First-principles data

Within HSE, RbAuCl4 (space group C2/c) is found to have a calculated band-gap energy of 3.36 eV. Experiment gives it an optical gap of 2.37 eV (layered ABX4 type, monoclinic, powder absorption spectroscopy).

covellite CuS (space group P6$_{3}$/mmc, no. 194) was studied in optB88-vdW (remark: the same as without the splitting, since it is a metal in optB88-vdW), where its maximum Gamma-point phonon wavenumber with the LO-TO correction equals 418 1/cm.

Within G0W0@HSE06, rhombohedral Bi2Te3 (space group R-3m) (on the r2SCAN+rVV10 structure) is found to have a calculated band-gap energy of 0.93 eV. Experimentally, Bi2Te3 (R-3m) has a band gap of 0.15 eV (300 K).

Within PBE0, monoclinic CaB$_{4}$O$_{7}$ (space group P2$_{1}$/c, no. 14) is found to have a calculated minimum direct band gap of 8.26 eV.

perovskite KCoF3 (space group Pm-3m) was studied in PBE+U (remark: the highest of several), where its zone-centre longitudinal optic mode frequency equals 474 1/cm.

monoclinic SnNb$_{2}$O$_{6}$ (space group C2/c, no. 15) (r2SCAN-optimized structure) was studied in QSGW, where its calculated band-gap energy equals 3.50 eV. When SnNb2O6 (C2/c) is measured, the band gap is 2.4 eV.

cubic Li$_{2}$Pd$_{3}$B (space group P4$_{3}$32, no. 212) was studied in r2SCAN+rVV10, where its formation energy per atom equals -0.42 eV/atom.

Within BEEF-vdW, hexagonal Nd$_{3}$Ga$_{3}$Ge$_{2}$O$_{10}$S$_{3}$ (space group P$\bar{6}$2c, no. 190) is found to have a formation energy per atom of -2.13 eV/atom.

Within SCAN, Ti$_{2}$GaN MAX phase is found to have a c$_{33}$ of 305 GPa, a c$_{44}$ of 132 GPa and a c$_{66}$ of 122 GPa.

Within HSE, perovskite KZnF$_{3}$ (space group Pm$\bar{3}$m, no. 221) (r2SCAN-optimized structure) (remark: on the structure from r²SCAN, of the electrons alone, at long wavelengths) is found to have a n of 1.48 and an optical birefringence of 0.000. Experiment gives it a refractive index of 1.53 (at 589 nm).

B1 KBr was studied in PET-OMAD, harmonic, on a structure that the potential relaxed and DFT didn't (remark: without LO-TO splitting), where its ω$_{max}$(Γ) equals 110 1/cm. Measurements on KBr (Fm-3m) find a highest zone-centre phonon of 115 cm⁻¹ (film, far-infrared transmission).

Within rVV10, tetragonal Sr$_{2}$ZnSn$_{2}$OS$_{6}$ (space group P$\bar{4}$2$_{1}$m, no. 113) is found to have a V/N of 25.3 Å^3/atom.

Within rev-vdW-DF2, YPtSb (space group F-43m) is found to have a formation energy per atom of -1.21 eV/atom.

Within vdW-DF2, ilmenite (FeTiO$_{3}$) is found to have a cell parameter a of 5.166 Å and a c of 14.453 Å. When FeTiO3 (R-3) is measured, a = 5.09, c = 14.06 Å (E2_2).

stibnite Sb$_{2}$S$_{3}$ (space group Pnma, no. 62) (at the r2SCAN+rVV10 geometry) was studied in HSE, where its calculated band-gap energy equals 1.83 eV. As measured, Sb2S3 (Pnma) has a band gap of 1.72 eV (stibnite).

half-Heusler TiPtSn was studied in rVV10, where its formation energy per atom equals -0.75 eV/atom.